{"compound": "NbSiC2", "space_group": "P3m1", "system": "nitrogen substituting for carbon (NC) (site 1 of 6), 16.7% N-doped", "method": "r²SCAN", "remark": "doubtful", "density of electronic states g(E) within roughly 0.4 eV on either side of the Fermi level [states/eV per atom]": 0.251}
{"compound": "ordered Mg0.25Zn0.75O(010) surface", "space_group": "Cm", "system": "d_slab = 6.5 Å", "method": "RPBE", "electron affinity χ [eV]": 3.3}
{"compound": "InGaSSe", "space_group": "R3m", "method": "DFT-LDA", "remark": "without LO-TO splitting", "ω_max(Γ) [cm^-1]": 314}
{"compound": "LaRuSi", "space_group": "P4/nmm", "method": "r²SCAN", "density of electronic states g(E) within roughly 0.4 eV on either side of the Fermi level [states/eV per atom]": 0.642}
{"compound": "In2Al2As3P", "space_group": "Fmm2", "system": "mercury substituting for indium (HgIn), 25% Hg-doped", "method": "r²SCAN", "lattice parameter a [Å]": 8.075, "lattice constant b [Å]": 8.218, "c-axis lattice parameter [Å]": 11.94, "doped-site bond distance d_avg, averaged over the 4 nearest neighbours [Å]": 2.617, "relative variation of the volume per atom [%]": -0.243}
{"compound": "cubic barium chloride(111) surface", "space_group": "Fm-3m", "system": "d_slab = 17.1 Å", "method": "DFT-LDA", "remark": "doubtful: it includes the strain energy of another functional's geometry", "E_surf [J m-2]": 0.3}
{"compound": "ordered Ge2.5Si0.5N4", "space_group": "I-4", "system": "neutral missing germanium atom (VGe) (site 2 of 2), cell size N_atoms = 28", "method": "r²SCAN", "calculated widest band gap in the vicinity of the Fermi level [eV]": 1.301, "calculated HOMO-LUMO gap [eV]": 0.631}
{"compound": "SrCdSnH2", "space_group": "P3m1", "method": "GGA-PBEsol", "remark": "without LO-TO splitting", "ω_max(Γ) [cm^-1]": 1301}
{"compound": "NaNCO", "space_group": "Cm", "method": "optB88-vdW", "electron effective mass [m_e]": 0.63}
{"compound": "zirconium diselenide(100) surface", "space_group": "Pca2_1", "system": "d_slab = 6.7 Å", "method": "rSCAN", "calculated smallest valence-to-conduction band gap at the same k-point [eV]": 1.089, "experiment": "bulk ZrSe2 (P-3m1): smallest direct gap 1.61 eV"}
{"compound": "ordered Si0.5Ge0.5(11-20) surface", "space_group": "R-3m", "system": "H-capped slab of thickness 7.9 Å", "method": "GGA-PBE", "VBM depth below vacuum [eV]": 4.6}
{"compound": "Al3Ga3As2Sb4", "space_group": "C222", "method": "DFT-LDA", "E_f [eV/atom]": -0.2}
{"compound": "CuZnAl4", "space_group": "I422", "method": "PET-OMAD-S (machine-learned potential)", "K0 [GPa]": 90}
{"compound": "InBNP(11-20) surface", "space_group": "R3m", "system": "d_slab = 5.1 Å", "method": "HSE", "VBM depth below vacuum [eV]": 5.4}
{"compound": "ZIS", "system": "sheet, biaxial strain ε∥ = +1.2%", "method": "r²SCAN+rVV10", "remark": "doubtful", "E_vac − EF [eV]": 4.3}
{"compound": "LiO4I", "space_group": "I4_1/a", "system": "sheet, 3-layer slab", "method": "PBEsol+D3", "VBM depth below vacuum [eV]": 8.2}